Crystal  Symmetry  Case  measured  Method  Remark  Result
Pt5Ca  P6/mmm  -  -  r²SCAN  -  volume 18.2 Å³/atom
Co3Ta  I4/mmm  -  -  GGA-PBEsol  -  density of states within about 0.2 eV of the Fermi level 1.232 states/eV per atom; shear modulus (Hill average) 136.9 GPa; Young's modulus (Hill average) 351.5 GPa; elastic constant C11 394.4 GPa; elastic constant C12 212.3 GPa; elastic constant C13 206.6 GPa
GaHgIr2  Fm-3m  -  -  MS-B86bl  -  volume 15.4 Å³/atom
Ag2HgSnS3Se  Pc  -  -  GGA-PBEsol  -  energy relative to the Cm order 63.18 meV/atom
InSbSeTe2  R3m  -  -  r2SCAN+D3(BJ)  -  hole mass (harmonic mean over directions) 0.347 m_e; median energy of the optical transitions 2.456 eV
Ni2PdNbSi4  Pm  same cell size and shape as HfPdNi2Si4  -  GGA-PBEsol  -  mean distance to the nearest neighbour 2.363 Å; mean distance from the Nb site to its 14 nearest neighbours 2.839 Å
Cu5V  Cmmm  -  -  r²SCAN  -  volume 12.2 Å³/atom
A15 V3Ge  -  +0.5% [110] uniaxial strain  unstrained V3Ge (Pm-3n): volume = 13.48 Å³/atom (diffraction)  HSE06  doubtful: the cells may differ in a second way, such as a distortion that only some of them made, so their differences needn't come from the stated change  volume 13.1 Å³/atom
NiAs-type zirconium monotelluride  -  -  -  vdW-DF3-opt2  -  density of states within about 0.2 eV of the Fermi level 0.420 states/eV per atom
Mg3Y4Co2  P2/m  +1.5% uniaxial strain along [100], other dimensions held  -  GGA-PBEsol  -  density of states within about 0.2 eV of the Fermi level 0.889 states/eV per atom; energy relative to the unstrained cell 0.905 meV/atom; uniaxial stress, positive in tension 0.879 GPa
Pt3NbSe6Te2  P3m1  -  -  r2SCAN+D3(BJ)  -  density of states within about 0.4 eV of the Fermi level 0.421 states/eV per atom
InPt4Fe3  Pmmm  -  -  GGA-PBEsol  -  density of states within about 0.2 eV of the Fermi level 0.646 states/eV per atom; spin polarisation near the Fermi level -41.13 %; largest spin moment on one atom 2.940 μB; magnetocrystalline anisotropy per volume (positive for an easy axis) -3.705 MJ/m³; orbital moment of the most magnetic element 0.070 μB; shear modulus (Hill average) 85.10 GPa
L12-ordered PtFe3  -  FM configuration  PtFe3 (Cu3Au type, Pm-3m): ordered moment = 2.7 μB (for Fe, 4.2 K, atomically ordered)  WC  -  density of states within about 0.2 eV of the Fermi level 1.105 states/eV per atom; mean Fermi velocity 3.187 10⁵ m/s; spin polarisation near the Fermi level -47.82 %; largest spin moment on one atom 2.653 μB
LiGaGeO4  I-4  -  -  r²SCAN  -  computed band gap 3.95 eV
MnMgSi  P4/nmm  +2.4% [001] uniaxial strain  -  PET-OMat-S (machine-learned potential)  -  energy relative to the unstrained cell 3.605 meV/atom; uniaxial stress, positive in tension 3.071 GPa
UAsSe  P4/nmm  -  volume = 22.11 Å³/atom (diffraction)  optB86b-vdW  -  volume 21.7 Å³/atom